Calculated properties

Compound & Space group & Method & Remark & Computed electronic band gap [eV] & expt. \\
\hline
Sr$_3$Hf$_2$O$_7$ & Ccce & evGW0 & - & 6.45 & - \\
Mg$_2$SeS & R$\bar{3}$m & DD-r²SCANH with spin-orbit coupling & - & 3.57 & - \\
Ba$_2$MgBr$_6$ & P2$_1$/c & r²SCAN+rVV10 & - & 5.21 & - \\
Y2WO6 & P212121 & HSE06 & - & 4.82 & - \\
RuCu$_2$Zn$_5$ & I4/mmm & r2SCAN & - & 0.00 & - \\
Bi2TeSe2 & R3m & optB86b-vdW & - & 0.28 & Bi2TeSe2 (alloy, R-3m): band gap 0.25 eV (ARPES at 10-80 K) \\
La$_{24}$DyGa$_7$O$_{48}$ & Cm & r2SCAN & 4f levels left out & 4.33 & - \\
MgHgSn$_2$P$_4$ & I$\bar{4}$ & HSE06 & - & 1.35 & - \\
Y$_6$Bi$_{17}$TcO$_{36}$ & P1 & HSE06 & - & 2.73 & - \\
Hf7Sn(CN2)16 & C2 & r²SCANh & - & 3.57 & - \\
Ba$_{11}$W$_4$O$_{23}$ & P1 & HSE06 & - & 4.59 & - \\
C3H3O3N7 & P-1 & r²SCAN+rVV10 & - & 3.28 & - \\
EuGeBr & P$\bar{3}$m1 & HSE06 & - & 0.00 & - \\
Rh$_6$Sn$_4$B & P6$_3$/mmc & r2SCAN & - & 0.00 & - \\
Ce5Zr3O16 & C222 & r²SCAN+rVV10 & - & 2.19 & - \\
orthorhombic perovskite ErAlO$_3$ & - & HSE06 & 4f levels left out & 7.76 & - \\
Ag$_2$In$_2$Se$_3$S & C2 & DD-r²SCANH with spin-orbit coupling & - & 1.32 & - \\
CdBeS$_2$ & Pna2$_1$ & HSE06+D3 & - & 3.74 & - \\
Mg$_{18}$Zn$_8$MnO$_{27}$ & R$\bar{3}$m & HSE06 & - & 3.42 & - \\
PrPt$_2$Si & Pnma & r2SCAN & 4f levels left out & 0.00 & - \\
CrBe$_8$Ge$_3$Si$_4$P$_{16}$ & I$\bar{4}$ & HSE06 & - & 1.00 & - \\
Y$_4$Si$_3$ & I$\bar{4}$3d & revTPSS & - & 0.00 & - \\
Cu$_9$In$_{11}$Se$_{20}$ & I$\bar{4}$ & HSE06 & - & 0.35 & - \\
Ba3Pd6In5 & Pmmn & r2SCAN & - & 0.00 & - \\
cubic spinel Ge$_3$N$_4$ & - & HSE06 & - & 3.48 & - \\
Co$_2$PtNb$_4$Se$_{12}$ & C2/m & r²SCAN+rVV10 & - & 0.00 & - \\
Ga11O15N & P1 & HSE06 & - & 3.49 & - \\
Ba$_7$PbTa$_{32}$O$_{88}$ & P312 & HSE06 & - & 4.30 & - \\
Be$_{15}$Sn$_{16}$CP$_{32}$ & P$\bar{4}$ & HSE06 & - & 0.00 & - \\
CaLaAlO4 & I4mm & HSE06 & - & 4.57 & - \\
MgBe2P2 & P-3m1 & r2SCAN & - & 1.04 & - \\
AgCu$_{15}$P$_{16}$N$_{32}$ & I$\bar{4}$ & r²SCANh & - & 3.04 & - \\